Calculated properties

Calculations on NbWRu2O8 [#10] with PBE yield a cell volume per atom of 11.3 A^3/atom. With HSE06@PBE, we obtain for Li2TaNbO6 [R-3] (+1.6% biaxial strain in the (0001) plane, other dimensions held) a calculated band-gap energy of 4.72 eV. With LDA, we obtain for Sn2GeSeTe2 [#164] (remark: doubtful) an elastic stiffness constant C44 of 59.98 GPa, a Hill-averaged Poisson ratio of 0.233, a longitudinal wave velocity of the polycrystalline aggregate of 4.064 km s⁻¹, a transverse sound velocity v_t of the polycrystalline aggregate of 2.397 km s⁻¹ and a Θ_D (elastic) of 261.8 K. Calculations on MnFeCo2 [#99] (under uniaxial strain of +1% in the [100] direction) with WC (remark: doubtful) yield a cell volume per atom of 10.5 A^3/atom. When ScMn2SbO6 (R3) is measured, the ordered moment is 4.62 μB (for Mn, 4 K, neutron powder diffraction). With LDA, we obtain for Ni3TeO6-type ScMn2SbO6 (remark: not the ground state) a maximum local spin moment of 4.754 μ_B. Calculations on a two-dimensional structure of Ge2NCl with HSE06@PBE yield a calculated band-gap energy of 1.19 eV. With PBE, we obtain for a two-dimensional structure of AlN (aluminum nitride) (strained +1.6% along both in-plane axes) an electron affinity χ of 2.58 eV. Calculations on InGaAlN3 [#8] with PBE (remark: doubtful) yield a hole conductivity effective mass (directional harmonic mean) of 0.372 m₀. Calculations on CdZnTeSe [#160] ([1-100]–[0001] shear strain: +3.6%) with LDA yield a calculated minimum direct band gap of 0.491 eV. In experiments on Cd (phase not stated), the band gap is 0 eV (metallic, no gap). Calculations on Cd [P6/mmm] with RPBE yield a calculated band-gap energy of 0.00 eV. With HSEsol, we obtain for TaNbN2 [#44] a calculated minimum direct band gap of 1.163 eV. With LDA, we obtain for HfPtS4 [#10] a hole conductivity effective mass (directional harmonic mean) of 0.553 m₀.